Ag2Mn3O8 (space group R3m) / r2SCAN+U / volume: 12.0 Å³/atom
MnTiO₄ (space group #65) / r2SCAN+rVV10 / volume: 9.8 Å³/atom
KBiPt₂O₆ (space group #12) / r2SCAN / volume: 17.5 Å³/atom
RbKP₂O₆ (space group #5) / r2SCAN / volume: 16.6 Å³/atom
t-zirconia / r2SCAN+rVV10 / volume: 11.2 Å³/atom; vs experiment: volume 11.16 Å³/atom (diffraction)
HgTi2N2Cl4 (space group P21/c) / r2SCAN+rVV10 / volume: 20.5 Å³/atom
lithium cyanate (space group #160) / r2SCAN / volume: 10.8 Å³/atom
NdVO3 (space group Pnma) / r2SCAN+U / volume: 11.9 Å³/atom; vs experiment: NdVO3 (Pm-3m): volume 11.77 Å³/atom (diffraction)
Ca₂Sc₂S₅ (space group #12) / PBE / volume: 22.9 Å³/atom
RbPtP (space group P-6m2) / r2SCAN+rVV10 / volume: 25.1 Å³/atom
Ca5NiZn4 (space group P-1) / r2SCAN / volume: 25.3 Å³/atom
PO₂Cl₃ (space group #4) / r2SCAN+D4 / volume: 21.2 Å³/atom